How well do first-principles methods describe MnC2H3PO6·2H2O (P21/c)?

Volume
- calculated, r2SCAN+U+rVV10: 8.66 Å³/atom
- expt.: 8.90 Å³/atom (130 K, diffraction)